{"formula": "Hf₃Ir₃B₂As", "sg": "P6̄, #174", "xc": "r²SCAN", "E_f [eV atom⁻¹]": -0.88}
{"formula": "Ta₄WReTe₂", "sg": "P4mm, #99", "xc": "r2SCAN+rVV10", "E_f [eV atom⁻¹]": -0.18}
{"formula": "RbIF6", "sg": "Fm-3m", "xc": "HSE", "E_f [eV atom⁻¹]": -1.91}
{"formula": "murdochite-type Ni₆MnO₈", "xc": "r2SCAN+U", "E_f [eV atom⁻¹]": -1.37}
{"formula": "YTi₃N₅", "sg": "Cm, #8", "xc": "r²SCAN", "E_f [eV atom⁻¹]": -1.64}
{"formula": "ZrCo₆Ge₆", "sg": "P6/mmm, #191", "xc": "r²SCAN", "E_f [eV atom⁻¹]": -0.18}
{"formula": "Ho₄O₄(BO₃)Cl", "sg": "P2₁/c, #14", "xc": "r2SCAN+rVV10", "E_f [eV atom⁻¹]": -3.71}
{"formula": "alpha-iron sesquioxide", "observed": "formation enthalpy -824.2 kJ/mol (haematite, 298.15 K)", "xc": "PBE0", "E_f [eV atom⁻¹]": -1.77}
{"formula": "dilithium carbonate", "sg": "Cmc2₁, #36", "observed": "Li2CO3 (C2/c): formation enthalpy -1200 kJ/mol (thermochemical compilation)", "xc": "r2SCAN0", "E_f [eV atom⁻¹]": -2.03}
{"formula": "LuNpF₆", "sg": "Pmn2₁, #31", "xc": "r²SCAN", "E_f [eV atom⁻¹]": -4.27}
{"formula": "Lu₃YTeSe₅", "sg": "Cm, #8", "xc": "optB86b-vdW", "E_f [eV atom⁻¹]": -1.78}
{"formula": "KMn2CuP2", "sg": "P4/nmm", "xc": "r²SCAN", "E_f [eV atom⁻¹]": -0.51}